SnZrO3 (Pm-3m, cubic) by DFT-PBEsol → volumetric mass density 6.090 g cm⁻³, mean nearest-neighbour (NN) spacing 2.235 Å, lattice constant a 4.128 Å, ⟨d_NN⟩ (Sn site, 12-fold coordination) 2.919 Å
TiGe (P6_3/mmc, hexagonal) by DFT-PBE → volumetric mass density 4.611 g cm⁻³, mean nearest-neighbour (NN) spacing 2.533 Å, lattice constant a 4.448 Å, lattice constant c 5.065 Å, ⟨d_NN⟩ (Ti site, 4-fold coordination) 2.550 Å; vs experiment: TiGe (orthorhombic, Pmm2): density 5.86 g/cm³
CoNi2Cu (P-6m2, hexagonal) by DFT-PBE → volumetric mass density 8.932 g cm⁻³, mean nearest-neighbour (NN) spacing 2.476 Å, lattice constant a 2.502 Å, lattice constant c 8.223 Å, ⟨d_NN⟩ (Co site, 12-fold coordination) 2.485 Å
K2AgVS4 (Fddd, orthorhombic) by DFT (r2SCAN) → volumetric mass density 2.888 g cm⁻³, mean nearest-neighbour (NN) spacing 2.490 Å, lattice constant a 5.791 Å, unit cell dimension b 13.01 Å, lattice constant c 22.29 Å, ⟨d_NN⟩ (V site, 4-fold coordination) 2.171 Å; vs experiment: a = 5.807, b = 12.939, c = 22.296 Å (diffraction, on the paper's own axes)